PtPdSi2 [Pmc21], (010) surface, 6.0 Å film / r2SCAN / N(E) within ~0.2 eV of E_F 0.499 states/eV per atom
NbWS3Te [P3m1], neutral interstitial Cu atom (Cu(i)), 24-atom cell, from the pure elements / LDA (remark: doubtful: it includes the strain energy of another functional's geometry) / defect formation enthalpy ΔH_f 0.48 eV
Zr4CN [Cmmm] / PBEsol / bulk modulus K 176 GPa
HfZrTi2Se8 [P2/m], two-dimensional (2D) nanosheet, 2 layers / LDA / workfunction 5.62 eV
SrSi6N8 [Imm2], O-on-N substitution (O(N)) (site 3 of 3), 1 in 16 / PBE0@PBE / calculated largest energy gap near the Fermi level 2.881 eV / calculated occupied-unoccupied gap 1.698 eV / net spin magnetization integrated over the cell 1 μ_B / largest atomic spin magnetic moment 0.122 μ_B [experimental value: undoped SrSi6N8 (Imm2): band gap = 3.6 eV (powder, diffuse reflectance edge)]
rock-salt RbF [Fm-3m], (001) surface, 11.2 Å film / WC / electron affinity 0.77 eV
HfO2 [P42/nmc], (100) surface, 5.3 Å film / HSE06@PBE / electron affinity 1.63 eV [experimental value: HfO2 (phase not stated): electron affinity = 2.7 eV]
Ti2HgSn [Pmmm], Bi substituting for Sn, 25% Bi / LDA / N(E) within ~0.4 eV of E_F 0.791 states/eV per atom
romarchite (SnO), two-dimensional (2D) nanosheet, 1 layer / PBE+D3 / ionization potential (IP) 5.37 eV [experimental value: SnO (P4/nmm): ionisation energy = 4.65 eV (film, p-type, measured in air, photoelectron spectroscopy in air)]
CdHgBe2S4 [P3m1] / PET-MAD-S 1.6 (machine-learned potential) / average volume per atom 19.7 Å³/atom
zinc-blende InP, neutral antisite In on the P sublattice (In(P)), 32-atom cell, In-rich / LDA (remark: doubtful: it includes the strain energy of another functional's geometry) / defect formation enthalpy ΔH_f 1.89 eV
IrAl [P3m1], neutral Ir vacancy defect (Vac(Ir)) (site 2 of 4), under -3% of biaxial strain in the (0001) plane, 32-atom cell, Al-rich / PBE / defect formation enthalpy ΔH_f 0.36 eV
B2 TiZn, (110) surface, 6.6 Å film / PBE (remark: doubtful: it includes the strain energy of another functional's geometry) / surface energy σ 2.14 J/m2
NiAl [R-3m], Pt-on-Ni substitution (Pt(Ni)), under +1.6% of biaxial strain in the (0001) plane ({111} on the underlying cubic axes), 1 in 16 / MACE-MPA-0 (machine-learned potential) / substitutional energy -0.95 eV
Zr3PtS8 [R-3m], neutral antisite Pt on the Zr sublattice (Pt(Zr)), 24-atom cell, from the pure elements / r2SCAN+rVV10 (remark: doubtful: it includes the strain energy of another functional's geometry) / defect formation enthalpy ΔH_f 4.49 eV
CdCl2-type CdBr2 / PBE+D3(BJ) / a-axis length 3.994 Å / c 18.89 Å / crystallographic density D_x 5.197 g/cm3 / average distance from each atom to its closest neighbor 2.793 Å / average layer spacing d_avg 6.295 Å [experimental value: a = 3.95 Å, density = 5192 kg/m³ (298 K)]